Calculated properties

rhombohedral MgZnO2 in R-3m, no. 166, -3% biaxial strain in the (0001) plane
functional: r2SCAN
computed VBM–CBM gap: 3.55 eV
measured: Mg0.5Zn0.5O (alloy): band gap 4.5 eV (film)

cassiterite (tin dioxide)
functional: PBE+D3
computed VBM–CBM gap: 0.40 eV
measured: band gap 3.6 eV (300 K, optical)